Computed values

crystal & symmetry & system & functional & remark & result & observed \\
\hline
PbSn$_2$C$_3$ & P3m1, #156 & uniaxial strain ∥ [0001]: -1% & SevenNet-0 (machine-learned potential) & - & strain energy per atom 1.036 meV per atom; σ (uniaxial, tension positive) -1.985 GPa & - \\
Sn2SSeTe2 & Cm & - & r2SCAN+rVV10 & - & average DOS within approximately ±0.4 eV of the Fermi level 0.379 states/eV per atom & - \\
Li$_3$Hg$_2$SbO$_6$ & C2/m, #12 & - & DFT (LDA) & - & volume per atom 11.3 Å³ per atom & - \\
YAlO$_3$ & Imma, #74 & pressure: 2 GPa & DFT-PBEsol & - & ρ$_{calc}$ 5.456 g/cm^3; average distance from each atom to its closest neighbor 1.948 Å; shortest Al nearest-neighbor distance 1.875 Å & YAlO3 (perovskite, Pnma) at ambient pressure: density = 5.35 g/cm³ (from unit-cell volume) \\
Al$_3$PAs$_2$ & Cmc2$_1$, #36 & uniaxial strain ∥ [010]: +3% & DFT-PBEsol & - & static dielectric constant 11.5 & - \\
NaYbS$_2$ & R-3m, #166 & uniaxial strain ∥ [0001]: +2% & DFT (r2SCAN) & - & volume per atom 21.9 Å³ per atom & unstrained NaYbS2 (R-3m): volume = 22.07 Å³/atom (diffraction) \\
ScYO$_3$ & R32, #155 & - & DFT (LDA) & doubtful & hole eff. mass (directional harmonic avg.) 1.843 mₑ & - \\
EuCoPdAl9 & P-6m2 & - & SevenNet-l3i5 (machine-learned potential) & - & volume per atom 18.2 Å³ per atom & - \\
CaCd$_2$As$_2$ & P-3m1, #164 & - & DFT-PBEsol & - & incompressibility 57 GPa & - \\
PbBr$_2$ & P6$_3$mc, #186 & - & DFT (LDA) & - & lowest Γ-point phonon frequency excluding acoustic modes (imaginary reported as negative) 20.69 cm^-1 & - \\
Zn$_2$GaAl$_3$O$_8$ & Cm, #8 & under biaxial strain of -4.5% in the (010) plane & DFT (LDA) & - & theoretical E$_g$^dir 2.704 eV & - \\
MgZn$_2$Se$_3$ & P3m1, #156 & - & PBEsol+D3 & - & hole eff. mass (directional harmonic avg.) 0.283 mₑ & - \\
GaAl$_7$ & Cmmm, #65 & - & DFT-PBEsol & - & b-axis length 11.37 Å; ρ$_{calc}$ 3.277 g/cm^3 & - \\
VMnZnAl$_9$ & P-6m2, #187 & - & SevenNet-0 (machine-learned potential) & - & lowest Γ-point phonon frequency excluding acoustic modes (imaginary reported as negative) -48.79 cm^-1 & - \\
RuV$_3$O$_8$ & Pmmm, #47 & - & PET-OMat-S (machine-learned potential) & doubtful: it relaxed to a cell whose proportions differ from the given one's by over 8% & volume per atom 10.4 Å³ per atom & - \\
AlB3N4 & Imm2 & at 3 GPa & r2SCAN+D4 & - & volume per atom 9.3 Å³ per atom & - \\
GeSi$_5$N$_8$ & Pm, #6 & under biaxial strain of -1% in the (010) plane & GFN1-xTB (tight binding) & - & hole eff. mass (directional harmonic avg.) 1.789 mₑ; strain energy per atom 2.787 meV per atom; direction-averaged in-plane stress σ$_{ip}$ (positive for tension) -3.909 GPa & - \\
Al$_2$PAs & R3m, #160 & pressure: 4 GPa & HSE06@PBE & - & theoretical E$_g$^dir 2.977 eV & - \\
ReCrO$_3$F$_2$ & P2$_1$/m, #11 & - & PBE+U & - & net magnetic moment μ 0.43 μ_B/atom & - \\
NiCu & P-6m2, #187 & - & DFT-PBEsol & doubtful & average DOS within approximately ±0.2 eV of the Fermi level 0.834 states/eV per atom & - \\
CoCu3 & P63/mmc & - & EAM (force field) & without LO-TO splitting & highest Γ-point phonon frequency 278 cm^-1 & - \\
InGaSeTe & Ima2, #46 & - & DFT-PBEsol & - & volume per atom 26.6 Å³ per atom & - \\
IrCoNi$_2$Si$_4$ & Pm, #6 & under biaxial strain of -1.2% in the (001) plane & GFN1-xTB (tight binding) & doubtful: it relaxed to a cell whose proportions differ from the given one's by over 8% & volume per atom 13.6 Å³ per atom & - \\
Al$_4$PAs$_3$ & Pmm2, #25 & - & DFT-PBEsol & - & v$_t$ (polycrystal) 3.478 km/s; Debye temperature derived from elastic moduli 409.6 K & - \\
InGaSe$_2$ & I222, #23 & under biaxial strain of +1.2% in the (001) plane & DFT-PBEsol & - & strain energy per atom 1.354 meV per atom; direction-averaged in-plane stress σ$_{ip}$ (positive for tension) 0.850 GPa & - \\
Sr3MgO4 & P4/mmm & on the lattice of Ca3MgO4 & DFT (r2SCAN) & - & elastic constant C$_{33}$ 450.8 GPa; elastic constant C$_{44}$ 43.05 GPa; Hill-averaged Poisson ratio 0.334; polycrystalline longitudinal elastic wave velocity v$_l$ 7.536 km/s; v$_t$ (polycrystal) 3.762 km/s; Debye temperature derived from elastic moduli 536.7 K & - \\
diamond (C) & - & under biaxial strain of +2% in the (110) plane & DFT-PBE & - & ρ$_{calc}$ 3.377 g/cm^3; average distance from each atom to its closest neighbor 1.554 Å; d$_{min}$(C–first shell) 1.554 Å; longest center-to-vertex distance in the C coordination polyhedron 1.577 Å; out-of-plane strain normal to (110) -0.230 % & unstrained C (diamond, Fd-3m): density = 3.5 g/cm³ (300 K) \\
Ga$_3$AlIn$_2$N$_6$ & P31m, #157 & uniaxial strain ∥ [1-100]: -3% & DFT-PBEsol & - & hole eff. mass (directional harmonic avg.) 0.373 mₑ; strain energy per atom 8.526 meV per atom; σ (uniaxial, tension positive) -7.374 GPa & - \\
MgLu$_2$TiO$_6$ & P4/mmm, #123 & - & SevenNet-l3i5 (machine-learned potential) & without LO-TO splitting & highest Γ-point phonon frequency 849 cm^-1 & - \\
InAlN$_2$ & P3m1, #156 & pressure: 4.5 GPa & DFT (r2SCAN) & - & theoretical E$_g$ 1.45 eV & Al0.5In0.5N (alloy, wurtzite, P63mc): optical gap = 2.56 eV (film, sputtered on sapphire, degenerate n-type 10^20-10^21 cm-3, Burstein-Moss shifted) \\
Tl$_3$AsSe$_3$ & R3m, #160 & - & SevenNet-l3i5 (machine-learned potential) & - & formation energy -0.33 eV per atom & - \\
IrCu & P-6m2 & - & DFT-PBE & - & formation energy 0.13 eV per atom & - \\